Zr2NiAu3Al2 in P3m1 by DFT (r2SCAN) → lattice constant a 4.354 Å, lattice constant c 8.513 Å
FeAg₃C₆N₆ in No. 162, B(C), 1 of 12 replaced by DFT (PBEsol) → lattice constant a 6.867 Å, lattice constant c 7.133 Å, mean distance from the doped site to its nearest neighbour 1.288 Å, change in volume per atom 1.068 %
Hg₄STe₃ in No. 115, Ag(Hg) (next to 4 Te), 1 of 16 replaced by DFT (r2SCAN) → lattice constant a 4.545 Å, lattice constant c 12.70 Å, mean distance from the doped site to its 4 nearest neighbours 2.750 Å, change in volume per atom -1.005 %
intermetallic MoCo₃ in No. 139, Fe(Co) (site 1 of 2), 6.67% Fe substitution by DFT (r2SCAN) → lattice constant a 3.615 Å, lattice constant c 7.068 Å, mean distance from the doped site to its 12 nearest neighbours 2.553 Å, change in volume per atom 0.610 %
zinc aluminum selenide (Zn₃Al₂Se₆) in No. 146, Sc(Al) (site 1 of 2), 1 of 8 replaced by DFT (r2SCAN) → lattice constant a 6.911 Å, lattice constant c 19.23 Å, mean distance from the doped site to its 4 nearest neighbours 2.654 Å, change in volume per atom 0.655 %
VMo₄GeSi₂ in No. 15 by DFT (r2SCAN) → lattice constant a 10.84 Å, lattice constant b 9.696 Å, lattice constant c 4.838 Å
terbium copper antimonide (TbCuSb₂) in No. 129 by DFT (PBEsol) → lattice constant a 4.281 Å, lattice constant c 9.530 Å, density 8.861 g/cm³, mean distance to the nearest neighbour 2.857 Å, shortest distance between two atoms 2.632 Å; vs measured: a = 4.253, c = 9.879 Å (diffraction)
Y3Ru3Zn8 in C2/m, Mn substituting for Ru (8-fold site), 1 in 6 by DFT (PBEsol) → lattice constant a 13.15 Å, lattice constant b 8.886 Å, lattice constant c 4.238 Å, mean distance from the doped site to its 8 nearest neighbours 2.534 Å, change in volume per atom -0.252 %
Sn2Si3C2Ge3 in C2 by DFT (r2SCAN) → lattice constant a 11.39 Å, lattice constant b 5.264 Å, lattice constant c 8.234 Å
HfZr₃Se₆Te₂ in No. 156 by r2SCAN+D3(BJ) → lattice constant a 3.824 Å, lattice constant c 25.38 Å
ScZrRuFe in F-43m by DFT (r2SCAN) → lattice constant a 6.359 Å
L12 MnPt₃, Co(Mn), 25% Co substitution by DFT (PBEsol) → lattice constant a 3.865 Å, mean distance from the doped site to its 12 nearest neighbours 2.721 Å, change in volume per atom -0.626 %